DFT results

formula & space group & system & functional & remark & result & expt. \\
\hline
SnHf$_{2}$MoS$_{8}$ & C2/m & - & HSE06 & - & density of states within about 0.4 eV of the Fermi level 0.189 states/eV per atom & - \\
Ti2HfCN2 & P-3m1 & - & r2SCAN & - & lattice constant a 3.101 Å; lattice constant c 15.08 Å & - \\
Mg2Mo4NiRh5 & I4/mmm & - & MACE-MPA-0 (machine-learned potential) & - & transverse speed of sound in a polycrystal 2.905 km/s; elastic Debye temperature 392.6 K & - \\
MgSi$_{2}$O$_{5}$(001) slab & Cmcm & 14.4 Å film & r2SCAN & - & ionization potential 7.6 eV & - \\
K3WO3F3 & R3 & Ba substituting for K (site 2 of 3), 1 in 12 & PBEsol & - & net spin moment of the cell 1 μB; largest spin moment on one atom 0.121 μB & - \\
CaPd2In7 & I4/mmm & neutral Pd vacancy, 30-atom cell & r2SCAN & - & density of states within about 0.4 eV of the Fermi level 0.372 states/eV per atom & - \\
MgMnAu$_{2}$(110) slab & P4/mmm & 6.8 Å film & BLYP & - & density of states within about 0.2 eV of the Fermi level 0.475 states/eV per atom; largest spin moment on one atom 4.070 μB & - \\
Ir4CuAl3 & Fmmm & - & HISS & - & computed band gap 0.0 eV & - \\
In$_{4}$Ga$_{4}$Se$_{7}$Te & P1 & - & HSE06+D3(BJ) & - & computed widest gap near the Fermi level 1.207 eV; computed gap between filled and empty levels 1.207 eV & - \\
HfPtPd$_{2}$(001) slab & Cmcm & 6.9 Å film & HSE12s & - & density of states within about 0.2 eV of the Fermi level 0.311 states/eV per atom & - \\
Tl$_{2}$MnSnCl$_{6}$ & R-3 & $\mathrm{Ga_{Mn}}$, 1 in 4 & r2SCAN & not the ground state & lattice constant a 7.491 Å; lattice constant c 17.62 Å; mean distance from the doped site to its 6 nearest neighbours 2.523 Å; change in volume per atom 0.054 % & - \\
VAlO$_{3}$(100) slab & P2$_{1}$/m & 14.7 Å film & PBEsol+U & not the ground state; doubtful: it includes the strain energy of another functional's geometry & surface energy 1.8 J/m² & - \\
MgP2 & Cmce & Sb substituting for P (3-fold site), 1 in 48 & MS1 & doubtful: it includes the strain energy of another functional's geometry & substitution energy 1.1 eV & - \\
AgIn$_{3}$Sn$_{2}$S$_{8}$ & R3m & $\mathrm{Pb_{Sn}}$ (6-fold site), 1 in 4 & HISS & - & density of states within about 0.4 eV of the Fermi level 0.005 states/eV per atom & - \\
Zr$_{3}$W$_{3}$Al$_{2}$C$_{4}$ & P3m1 & $\mathrm{Nb_{Zr}}$ (site 2 of 3), 1 in 12 & SOGGA & doubtful: it includes the strain energy of another functional's geometry & substitution energy 0.3 eV & - \\
Ag2HgGeSSe3 & Cm & (010) surface, 12.4 Å film & HSE06 & - & computed smallest direct gap 1.534 eV & - \\
Ga2Al3N5 & Imm2 & Ge substituting for Ga, 1 in 10 & LDA & - & computed widest gap near the Fermi level 3.070 eV; computed gap between filled and empty levels 0.000 eV & Al0.6Ga0.4N (alloy, wurtzite, P63mc): band gap = 4.72 eV (film, 295 K, optical transmission) \\
La$_{14}$YAl & P4/mmm & neutral $\mathrm{V_{La}}$ (site 3 of 5), 32-atom cell, from the pure elements & r2SCAN+rVV10+SOC & - & defect formation energy 1.5 eV & - \\
RuNiGe4 & I4/mcm & - & PET-OMat-S (machine-learned potential) & - & energy of formation -0.2 eV per atom & - \\
Co$_{2}$PtNi$_{2}$ & - & film, in (10-11) orientation,, about 9 Å thick (on the ordered crystal's own axes), with Pd for the outermost Co & HSE06 & - & net moment 1.0 μB per atom & - \\
MgAg$_{2}$TiS$_{4}$ & I-4 & $\mathrm{Br_{S}}$, 1 in 16 & SevenNet-0 (machine-learned potential) & - & substitution energy -0.4 eV & - \\
ZnIn2GeN4 & I-42m & - & HSE06 & - & computed widest gap near the Fermi level 1.578 eV; computed gap between filled and empty levels 1.578 eV & - \\
Sn3Ge3Se2Te4 & P1 & Sb substituting for Ge (site 3 of 3), 1 in 6 & HSE06 & - & computed widest gap near the Fermi level 0.535 eV; computed gap between filled and empty levels 0.000 eV & - \\
Ti$_{3}$Ru$_{4}$Al & Fmmm & - & r2SCAN & - & density of states within about 0.4 eV of the Fermi level 0.418 states/eV per atom & - \\
cubic dysprosium dihydride & - & - & TM & - & density of states within about 0.2 eV of the Fermi level 2.741 states/eV per atom; mean Fermi velocity 0.691 10⁵ m/s; spin polarisation near the Fermi level -91.59 %; largest spin moment on one atom 4.531 μB & - \\
CsRbH$_{2}$Cl$_{4}$ & I422 & - & HSE06 & - & shear modulus (Hill average) 5.28 GPa; Young's modulus (Hill average) 13.76 GPa; elastic constant C11 18.69 GPa; elastic constant C12 11.72 GPa; elastic constant C13 6.87 GPa; elastic constant C33 17.67 GPa & - \\
YInAl2N4 & I-4 & neutral Al vacancy (site 1 of 2), 40-atom cell, from the pure elements & r2SCAN+rVV10 & doubtful: it includes the strain energy of another functional's geometry & defect formation energy 9.3 eV & - \\
CaMgNi$_{2}$In$_{4}$(010) slab & Amm2 & 6.3 Å film & N12 & - & work function 3.4 eV & - \\
Co$_{2}$AlSi$_{2}$ & P-3m1 & $\mathrm{Fe_{Co}}$, 1 in 18 & HLE17 & - & density of states within about 0.4 eV of the Fermi level 0.360 states/eV per atom & - \\
Co$_{3}$Si$_{4}$ & C2/m & - & PBEsol & - & volume 12 Å³ per atom & - \\
PdIn & - & film, in (001) orientation,, about 10 Å thick, with Sn for the outermost In & HSE12s & - & work function 4.3 eV & - \\
Ca$_{3}$Cu$_{2}$O$_{5}$ & Immm & neutral $\mathrm{O_{i}}$, 50-atom cell, from the pure elements & HSE06 & doubtful: it includes the strain energy of another functional's geometry & defect formation energy 1.4 eV & - \\